DFT results

gold by PET-OMat-S (machine-learned potential) → atomic volume 18 Å³/atom; vs lab value: volume 16.88 Å³/atom (293 K, diffraction)
BaAlSi in P-6m2, La substituting for Ba, 1 in 8 by DFT-LDA → N(E) within ~0.4 eV of EF 0.486 states/eV per atom